Computed values

Within r2SCAN meta-GGA, tetragonal MoO2 (relaxed from the rutile structure) is found to have a net spin moment of 0.67 Bohr magnetons per atom.

Within WC, strontium lead ruthenium oxide (SrPbRu2O6) (space group #121) is found to have a net spin moment of 0.34 Bohr magnetons per atom.

Within SCAN, intermetallic FeCoPtNi (space group #47) (strained +5.4% in shear between [001] and [010]) is found to have a net spin moment of 1.53 Bohr magnetons per atom. When unstrained Fe0.25Co0.25Ni0.25Pt0.25 (alloy, Fm-3m) is measured, the saturation moment per atom is 1.456 μB (50 K, isothermal magnetization curve).

Within r2SCAN meta-GGA, silver manganese indium fluoride (AgMnInF6) (space group #150) is found to have a net spin moment of 0.56 Bohr magnetons per atom.